compound  symmetry  case  theory  remark  result  observed
orthorhombic perovskite ScAlO3  -  Mo substituting for Al, 1 in 8  DFT (PBEsol)  doubtful: two programs disagree under PBEsol  maximum spin magnetic moment on a single atom 1.587 μB  -
tetragonal Ba2CuWO6  I4/mmm  -  PBEsol+U  -  maximum spin magnetic moment on a single atom 0.719 μB  -
monoclinic Rb11SrK4Zn8Ge8  Cm  -  PBEsol+D3(BJ)  doubtful  maximum spin magnetic moment on a single atom 0.000 μB  -
tetragonal Mo4AlS8  I-4m2  -  HISS  -  maximum spin magnetic moment on a single atom 0.219 μB  -
CaTiF6  R-3  V substituting for Ti, 1 in 4  PBEsol+U  -  maximum spin magnetic moment on a single atom 1.011 μB  -
TmVO4  I41/a  -  DFT (PBEsol)  -  maximum spin magnetic moment on a single atom 1.846 μB  -
H6Cu3ZnO6Cl2  P-3m1  Ag substituting for Cu, 1 in 6  DFT (r2SCAN)  -  maximum spin magnetic moment on a single atom 0.706 μB  -
Ba2CuTeO6  I4/mmm  -  HISS  -  maximum spin magnetic moment on a single atom 0.833 μB  -
Ba3Rh2BiO9  P-3m1  -  rSCAN  -  maximum spin magnetic moment on a single atom 0.882 μB  -
rhombohedral Ba3NiO4  R-3c  Mn substituting for Ni, 1 in 4  DFT (r2SCAN)  doubtful  maximum spin magnetic moment on a single atom 3.792 μB  -
Ba2CoReO6  Fm-3m  -  vdW-DF2  not the ground state  maximum spin magnetic moment on a single atom 2.186 μB  -
tetragonal Ni8Al  I4/mmm  -  HISS  -  maximum spin magnetic moment on a single atom 0.792 μB  -
cubic Zn26FeSe27  F-43m  -  r2SCAN+rVV10  -  maximum spin magnetic moment on a single atom 3.438 μB  -
monoclinic FeBi2HfO6  P2_1/c  (0 1 0)-oriented surface, 9.0 Å film  AM05  -  maximum spin magnetic moment on a single atom 3.571 μB  -
trigonal CoAs2O6  P-31m  (11-20)-oriented surface, 4.8 Å film  DFT (PBEsol)  not the ground state  maximum spin magnetic moment on a single atom 2.427 μB  -
rhombohedral NiMoF6  R-3  -  r2SCAN+rVV10  -  maximum spin magnetic moment on a single atom 1.727 μB  -
tetragonal Cu2CoGeS4  I-42m  -  r2SCAN+rVV10  not the ground state  maximum spin magnetic moment on a single atom 2.323 μB  -
trigonal Ba2Bi2Se5  P-3m1  neutral Bi-on-Se antisite (next to 6 Ba), 36-atom cell  TASK  doubtful: differences from other cells or methods may come from unequal k-meshes, smearings or other settings  maximum spin magnetic moment on a single atom 0.354 μB  -
tetragonal KNaGdTaO5  P4/nmm  (1 0 0)-oriented surface, 8.5 Å film  DFT (r2SCAN)  -  maximum spin magnetic moment on a single atom 6.939 μB  -
RbCaVI2Cl4  C2  -  hybrid DFT (HSE06)  -  maximum spin magnetic moment on a single atom 1.922 μB  -
trigonal Mg2CoBr6  P-31m  -  BEEF-vdW  -  maximum spin magnetic moment on a single atom 2.467 μB  -
hexagonal La3NiInS7  P6_3  -  DFT (r2SCAN)  not the ground state  maximum spin magnetic moment on a single atom 1.425 μB  -
orthorhombic AgCoF4  Cmmm  (0 1 0)-oriented surface, 14.5 Å film  PBEsol+U  not the ground state  maximum spin magnetic moment on a single atom 3.163 μB  -
tetragonal GdNbO4  -  (0 0 1)-oriented surface, 8.3 Å film  hybrid DFT (HSE06)  -  maximum spin magnetic moment on a single atom 6.939 μB  -
trigonal Ba3SrTa2O9  P-3m1  Re substituting for Ta, 1 in 4  DFT (r2SCAN)  doubtful  maximum spin magnetic moment on a single atom 0.993 μB  -
tetragonal HoSF  P4/nmm  -  PBEsol+SOC  -  maximum spin magnetic moment on a single atom 3.650 μB; maximum absolute site-resolved orbital moment m_orb 3.494 μB  -
orthorhombic Mg2VO3  Immm  -  r2SCAN+rVV10  -  maximum spin magnetic moment on a single atom 2.270 μB  -
CrGa2AlO6  R3  -  DFT (PBEsol)  -  maximum spin magnetic moment on a single atom 2.499 μB  -
K2PtCl6-type K2RuBr6  -  neutral vacant Ru site, 36-atom cell  DFT (r2SCAN)  -  maximum spin magnetic moment on a single atom 1.796 μB  -
triclinic AlZn15S10Te6  P1  -  optB86b-vdW+U  doubtful  maximum spin magnetic moment on a single atom 0.008 μB  -
RhCu4Al5  -  (110) film, about 9 Å thick ({310} on the underlying cubic axes), with Co for the outermost Cu  HSEsol  doubtful  maximum spin magnetic moment on a single atom 1.804 μB  -
orthorhombic Ni3V2O8  Cmce  -  vdW-DF2  -  maximum spin magnetic moment on a single atom 1.514 μB  ordered moment = 2.28 μB (single crystal, for Ni, 0.1 K, single-crystal neutron diffraction)